formula & symmetry & system & method & result & experiment \\
\hline
Ag₂CdGeS₃Se & Cm, No. 8 & - & hybrid DFT (HSE06) & lattice parameter a 8.098 Å; b lattice parameter 7.987 Å; lattice parameter c 7.170 Å; volumetric mass density 4.972 g/cm³; average nearest-neighbour interatomic distance 2.374 Å; ∠(a, c) of the conventional cell 123.9 degrees & - \\
In2AlN3 & P3m1 & -3% biaxial strain in the (0001) plane & DFT (r2SCAN) & lattice parameter a 3.279 Å; lattice parameter c 8.527 Å; volumetric mass density 6.245 g/cm³; average nearest-neighbour interatomic distance 1.995 Å; minimum first-shell distance around N 1.849 Å; distance from N to its farthest first-shell neighbor 2.177 Å & - \\
CoNb₂Ta₂ & I4/mmm, No. 139 & - & DFT (r2SCAN) & lattice parameter a 3.209 Å; lattice parameter c 15.86 Å; volumetric mass density 12.33 g/cm³; average nearest-neighbour interatomic distance 2.733 Å; mean separation ⟨d⟩ between cobalt and its 8 closest neighbors 2.698 Å & - \\
Rb2NbSeCl5 & I4mm & at 6 GPa & DFT (r2SCAN) & lattice parameter a 6.710 Å; lattice parameter c 9.554 Å; volumetric mass density 4.015 g/cm³; average nearest-neighbour interatomic distance 2.601 Å; minimum first-shell distance around Cl 2.387 Å; distance from Cl to its farthest first-shell neighbor 2.555 Å & - \\
rhombohedral S & R3̄, No. 148 & under 1 GPa pressure & HSE06+D3 & lattice parameter a 10.65 Å; lattice parameter c 4.250 Å; volumetric mass density 2.294 g/cm³; average nearest-neighbour interatomic distance 2.042 Å; minimum first-shell distance around S 2.042 Å; distance from S to its farthest first-shell neighbor 2.042 Å & S (R-3) at ambient pressure: a = 10.818, c = 4.28 Å (diffraction); S (epsilon rhombohedral (S6 rings), R-3) at ambient pressure: density 2.14 g/cm³ \\
Br₂Cl₂GeNa₂ & Cmmm, No. 65 & - & DFT (r2SCAN) & lattice parameter a 7.914 Å; b lattice parameter 11.89 Å; lattice parameter c 3.983 Å; volumetric mass density 3.095 g/cm³; average nearest-neighbour interatomic distance 2.766 Å; minimum first-shell distance around Br 2.817 Å & - \\
BaSnF6 & R-3m & +1% uniaxial strain along [11-20] & DFT (r2SCAN) & lattice parameter a 7.515 Å; lattice parameter c 7.406 Å; volumetric mass density 5.054 g/cm³; average nearest-neighbour interatomic distance 2.072 Å; minimum first-shell distance around Sn 1.972 Å; distance from Sn to its farthest first-shell neighbor 1.973 Å & - \\
Al₃AsSb₂ & I4̄m2, No. 119 & - & DFT (r2SCAN) & lattice parameter a 4.256 Å; lattice parameter c 18.02 Å; volumetric mass density 4.063 g/cm³; average nearest-neighbour interatomic distance 2.584 Å; minimum first-shell distance around Sb 2.650 Å; distance from Sb to its farthest first-shell neighbor 2.650 Å & - \\
orthorhombic GePt & - & - & DFT (r2SCAN) & lattice parameter a 5.777 Å; b lattice parameter 3.717 Å; lattice parameter c 6.114 Å; volumetric mass density 13.54 g/cm³; average nearest-neighbour interatomic distance 2.482 Å; minimum first-shell distance around Pt 2.482 Å & a = 5.732, b = 3.701, c = 6.088 Å (diffraction, on the paper's own axes) \\
AuBaSn & P6̄m2, No. 187 & - & DFT (PBEsol) & lattice parameter a 4.858 Å; lattice parameter c 4.321 Å; volumetric mass density 8.518 g/cm³; average nearest-neighbour interatomic distance 3.050 Å & - \\
Cs₂Se₄TlV & I4̄2m, No. 121 & uniaxial strain ∥ [110]: -2.25% & hybrid DFT (HSE06) & lattice parameter a 8.659 Å; lattice parameter c 7.832 Å; volumetric mass density 4.738 g/cm³; average nearest-neighbour interatomic distance 2.704 Å; minimum first-shell distance around Se 2.268 Å; distance from Se to its farthest first-shell neighbor 2.277 Å & - \\
AlInSb₂ & R3m, No. 160 & - & hybrid DFT (HSE06) & lattice parameter a 4.493 Å; lattice parameter c 44.10 Å; volumetric mass density 4.979 g/cm³; average nearest-neighbour interatomic distance 2.722 Å; minimum first-shell distance around Sb 2.665 Å; distance from Sb to its farthest first-shell neighbor 2.833 Å & - \\
AgTlI2 & I4/mcm & at 4 GPa & hybrid DFT (HSE06) & lattice parameter a 8.033 Å; lattice parameter c 7.479 Å; volumetric mass density 7.792 g/cm³; average nearest-neighbour interatomic distance 2.993 Å; minimum first-shell distance around Tl 3.474 Å; distance from Tl to its farthest first-shell neighbor 4.016 Å & AgTlI2 (I4/mcm) at ambient pressure: a = 8.34, c = 7.66 Å (diffraction) \\
C₂Y & Fmmm, No. 69 & - & DFT (r2SCAN) & lattice parameter a 5.197 Å; b lattice parameter 5.201 Å; lattice parameter c 6.184 Å; volumetric mass density 4.487 g/cm³; average nearest-neighbour interatomic distance 1.677 Å; mean separation ⟨d⟩ between yttrium and its 10 closest neighbors 2.632 Å & C2Y (tetragonal, I4/mmm): density 4.53 g/cm³ \\
Co₂N & Pnnm, No. 58 & - & DFT (r2SCAN) & lattice parameter a 4.202 Å; b lattice parameter 4.554 Å; lattice parameter c 2.788 Å; volumetric mass density 8.209 g/cm³; average nearest-neighbour interatomic distance 1.861 Å & a = 4.606 Å (X-ray powder photographs, on the paper's own axes), density 7.66 g/cm³ (X-ray density) \\
NbRu₃TaTi & P4mm, No. 99 & - & DFT (r2SCAN) & lattice parameter a 3.067 Å; lattice parameter c 9.792 Å; volumetric mass density 11.27 g/cm³; average nearest-neighbour interatomic distance 2.668 Å & - \\
GeHgTe & P3m1, No. 156 & - & r2SCAN+rVV10 & lattice parameter a 4.189 Å; volumetric mass density 8.089 g/cm³; average nearest-neighbour interatomic distance 2.868 Å; mean separation ⟨d⟩ between germanium and its 6 closest neighbors 2.890 Å & - \\
Cd₂IrSr & Cm, No. 8 & - & DFT (r2SCAN) & lattice parameter a 8.123 Å; b lattice parameter 4.697 Å; lattice parameter c 6.016 Å; volumetric mass density 8.174 g/cm³; average nearest-neighbour interatomic distance 2.839 Å; mean separation ⟨d⟩ between cadmium and its 6 closest neighbors 2.851 Å & - \\
LaH2Br & R-3m & at 4.5 GPa & HSE06+D3 & lattice parameter a 3.934 Å; lattice parameter c 29.95 Å; volumetric mass density 5.481 g/cm³; average nearest-neighbour interatomic distance 2.475 Å; minimum first-shell distance around H 2.286 Å; distance from H to its farthest first-shell neighbor 2.641 Å & - \\
Na2SnBr4 & Cmmm & - & DFT (r2SCAN) & lattice parameter a 8.415 Å; b lattice parameter 12.10 Å; lattice parameter c 4.275 Å; volumetric mass density 3.696 g/cm³; average nearest-neighbour interatomic distance 2.990 Å & - \\
Ca₂Pd₃Sb & R3̄m, No. 166 & - & DFT (r2SCAN) & lattice parameter a 5.670 Å; lattice parameter c 13.07 Å; volumetric mass density 7.134 g/cm³; average nearest-neighbour interatomic distance 2.874 Å & - \\
Br₂Pb₂Te & C2/m, No. 12 & - & r2SCAN+rVV10 & lattice parameter a 7.797 Å; b lattice parameter 4.502 Å; lattice parameter c 10.25 Å; volumetric mass density 6.696 g/cm³; average nearest-neighbour interatomic distance 3.087 Å; mean separation ⟨d⟩ between lead and its 6 closest neighbors 3.146 Å & - \\
HfN₂Zn & P3m1, No. 156 & under 15 GPa pressure & DFT (r2SCAN) & lattice parameter a 3.174 Å; lattice parameter c 5.159 Å; volumetric mass density 10.03 g/cm³; average nearest-neighbour interatomic distance 1.980 Å; minimum first-shell distance around Zn 1.884 Å; distance from Zn to its farthest first-shell neighbor 2.081 Å & - \\
AlCaCu₂ & R3̄m, No. 166 & - & DFT (r2SCAN) & lattice parameter a 4.223 Å; lattice parameter c 14.96 Å; volumetric mass density 4.186 g/cm³; average nearest-neighbour interatomic distance 2.562 Å & - \\
La2Zn3Ge & Pmm2 & - & DFT (r2SCAN) & lattice parameter a 4.237 Å; b lattice parameter 4.334 Å; lattice parameter c 7.664 Å; volumetric mass density 6.449 g/cm³; average nearest-neighbour interatomic distance 2.757 Å & - \\
SrCa2TeO6 & R-3 & - & DFT (r2SCAN) & lattice parameter a 5.923 Å; lattice parameter c 14.11 Å; volumetric mass density 4.549 g/cm³; average nearest-neighbour interatomic distance 2.064 Å & - \\
BaO₆Ta₂ & P3̄1m, No. 162 & - & DFT (r2SCAN) & lattice parameter a 5.361 Å; lattice parameter c 5.674 Å; volumetric mass density 6.999 g/cm³; average nearest-neighbour interatomic distance 2.074 Å; minimum first-shell distance around Ta 1.992 Å; distance from Ta to its farthest first-shell neighbor 1.992 Å & BaO6Ta2 (hexagonal, P6/mmm): density 7.65 g/cm³ (experimental density) \\
Al₅N₆Sc & P3m1, No. 156 & (0001) in-plane biaxial strain of +1.5% & DFT (r2SCAN) & lattice parameter a 3.210 Å; lattice parameter c 15.12 Å; volumetric mass density 3.248 g/cm³; average nearest-neighbour interatomic distance 1.910 Å; minimum first-shell distance around Al 1.884 Å; distance from Al to its farthest first-shell neighbor 1.934 Å & - \\
Ag₄Al & Immm, No. 71 & under 15 GPa pressure & DFT (r2SCAN) & lattice parameter a 2.831 Å; b lattice parameter 3.772 Å; lattice parameter c 14.16 Å; volumetric mass density 10.07 g/cm³; average nearest-neighbour interatomic distance 2.736 Å; minimum first-shell distance around Al 2.720 Å & - \\
Mg₃O₄Zn & P3m1, No. 156 & uniaxial strain ∥ [0001]: -2% & DFT (r2SCAN) & lattice parameter a 3.257 Å; lattice parameter c 10.20 Å; volumetric mass density 3.583 g/cm³; average nearest-neighbour interatomic distance 1.963 Å; minimum first-shell distance around O 1.956 Å; distance from O to its farthest first-shell neighbor 1.980 Å & - \\
Ir₂VZn & P4/mmm, No. 123 & under 2 GPa pressure & DFT (r2SCAN) & lattice parameter a 2.820 Å; lattice parameter c 6.825 Å; volumetric mass density 15.32 g/cm³; average nearest-neighbour interatomic distance 2.607 Å; minimum first-shell distance around Zn 2.660 Å; distance from Zn to its farthest first-shell neighbor 2.820 Å & - \\
Al3PSb2 & I-4m2 & -1.5% biaxial strain in the (001) plane & DFT (r2SCAN) & lattice parameter a 4.140 Å; lattice parameter c 18.07 Å; volumetric mass density 3.812 g/cm³; average nearest-neighbour interatomic distance 2.531 Å; minimum first-shell distance around Al 2.436 Å; distance from Al to its farthest first-shell neighbor 2.628 Å & - \\